Computed values

* W3Mo5N8 (P-6m2): DFT-PBEsol volume per atom 9.9 Å³/atom
* CO2 (C222_1): DFT-PBE volume per atom 8.2 Å³/atom [measured: CO2 (Pa-3): volume 14.82 Å³/atom (150 K, diffraction)]
* rock-salt CsF (Fm-3m), at 2 GPa: SevenNet-0 (machine-learned potential) volume per atom 26.2 Å³/atom [measured: CsF (Fm-3m) at ambient pressure: volume 27.11 Å³/atom (diffraction)]
* beta-Ge3N4: DFT-PBE volume per atom 13.0 Å³/atom
* B1 CdO, uniaxial strain ε = +1.6% along [110]: DFT-r2SCAN volume per atom 13.2 Å³/atom [measured: unstrained CdO (Fm-3m): volume 12.94 Å³/atom (diffraction)]
* ordered Ta0.5Nb0.5Si0.5Ge0.5 (Pmm2): PET-OMAD-S (machine-learned potential) volume per atom 16.1 Å³/atom
* LaInGa2S6 (P4/mmm): SevenNet-l3i5 (machine-learned potential) (remark: doubtful: it relaxed to a cell whose proportions differ from the given one's by over 8%) volume per atom 21.6 Å³/atom
* PbCdSiTe4 (R3m): DFT-PBEsol volume per atom 28.0 Å³/atom
* ordered Si0.5Ge0.5 (P-6m2): MACE-MPA-0 (machine-learned potential) volume per atom 21.8 Å³/atom
* Ti2CO2 (I4/mmm), external pressure of 6 GPa: PBEsol+D3(BJ)-ATM volume per atom 11.0 Å³/atom
* alpha-SnO (P4/nmm), +2.4% equibiaxial strain in (001): PBE+D3(BJ) volume per atom 18.0 Å³/atom [measured: unstrained SnO (P4/nmm): volume 17.48 Å³/atom (diffraction)]
* Fe3PtPdNi (Amm2), -0.8% uniaxial strain along [100]: DFT-PBE volume per atom 13.1 Å³/atom
* Pb2FeTaO6 (P4/mmm), +2% equibiaxial strain in (100): DFT-PBE volume per atom 13.5 Å³/atom
* Zn7S6Se (Imm2), -1% equibiaxial strain in (001): DFT-PBEsol volume per atom 19.5 Å³/atom
* VMo3Te2S6 (Pm), uniaxial strain ε = -0.8% along [100]: r2SCAN+D3(BJ) volume per atom 19.8 Å³/atom
* Cu4Zn4AsP3 (P-43m), -3% biaxial strain in the (001) plane: r2SCAN+rVV10 volume per atom 14.8 Å³/atom
* LuGa2AlO6 (Cm), +1.5% equibiaxial strain in (001): DFT-PBE volume per atom 11.9 Å³/atom
* Al3Cu (I4/mmm): PBE+D3(BJ) volume per atom 14.5 Å³/atom
* AlB7N8 (Imm2): PBE+D3(BJ) volume per atom 9.5 Å³/atom
* AuCoSe2 (R3m): MACE-MPA-0 (machine-learned potential) volume per atom 21.9 Å³/atom
* MgAg2In (Fm-3m): PBEsol+D3(BJ) volume per atom 17.4 Å³/atom
* ordered EuS0.5Se0.5 (R-3m): SevenNet-0 (machine-learned potential) volume per atom 27.1 Å³/atom
* HfSi2O6 (C222): DFT (LDA) volume per atom 16.5 Å³/atom
* ordered CdSe0.2Te0.8 (I4/mmm), external pressure of 2 GPa: DFT-PBEsol volume per atom 25.3 Å³/atom
* CoNiSi4 (P4/mmm), uniaxial strain ε = +0.75% along [100]: SevenNet-0 (machine-learned potential) volume per atom 13.1 Å³/atom
* B1 TaC, external pressure of 3 GPa: DFT-PBE volume per atom 11.1 Å³/atom [measured: TaC (Fm-3m) at ambient pressure: volume 11.04 Å³/atom (diffraction)]
* ordered K0.5Li0.5NbO3 (R3): SevenNet-l3i5 (machine-learned potential) volume per atom 13.4 Å³/atom
* orthorhombic Cu2GeSe3 (Imm2), +1% equibiaxial strain in (001): DFT (LDA) volume per atom 21.2 Å³/atom [measured: unstrained Cu2GeSe3 (Cc): volume 21.48 Å³/atom (293 K, diffraction)]
* ordered Sn0.5Ge0.5 (P6_3/mmc): GFN1-xTB (tight binding) (remark: doubtful: it relaxed to a cell whose proportions differ from the given one's by over 8%) volume per atom 21.5 Å³/atom
* Sc2AuGaGe2 (Pmm2): DFT-PBEsol volume per atom 17.6 Å³/atom
* β-brass (CuZn): DFT-PBE volume per atom 13.1 Å³/atom [measured: volume 12.77 Å³/atom (diffraction)]
* LiCNi3 (Pm-3m): DFT-PBE volume per atom 10.6 Å³/atom